First-principles data

Q: What does vdW-DF2 give for Sn₅Ag₆ (C2/c)?
A: The density of states within about 0.4 eV of the Fermi energy is 0.379 states/eV per atom.

Q: What does HISS give for the (010) surface of Hf3Mo2Pd (Cmmm) (20.6 Å film)?
A: The calculated band gap Eg is 0.00 eV.

Task: estimate the DFT-HSE06 result for the point defect Pt_Ge in α-GeSe (Pnma) (doped with 12.5% platinum).
Answer: calculated widest DOS gap near the Fermi level EF 0.974 eV and calculated HOMO-LUMO gap 0.974 eV
Measurements on undoped GeSe (Pnma) find a band gap of 1.0 eV (single crystal, optical absorption).

Q: What does HISS+SOC give for the (101) surface plane of Ga₂HgPo₄ (I4̄2m) (thickness t = 5.5 Å)?
A: The CBM depth below vacuum is 3.64 eV.

Q: What does DFT-r2SCAN give for the point defect As_O in Zn₂CdMgO₄ (I4̄) (sublattice concentration 1/16)?
A: The a-axis lattice constant is 4.742 Å, the c is 9.486 Å, the average distance from the dopant site to its 4 nearest neighbors is 2.405 Å and the change in cell volume per atom is 4.228 %.

Task: estimate the HISS result for the point defect Rh_Ga (site 2 of 2) in Ga₄CaO₇ (C2/c) (sublattice concentration 1/8).
Answer: calculated HOMO-LUMO gap 3.455 eV

Q: What does DFT-PBEsol give for FeLuNO (P4/mmm)?
A: The formation energy is -1.46 eV/atom.

Task: estimate the DFT-r2SCAN result for the (001) surface of MoCo2 (Cmcm) (6.1 Å film) (remark: doubtful).
Answer: vacuum work function 4.72 eV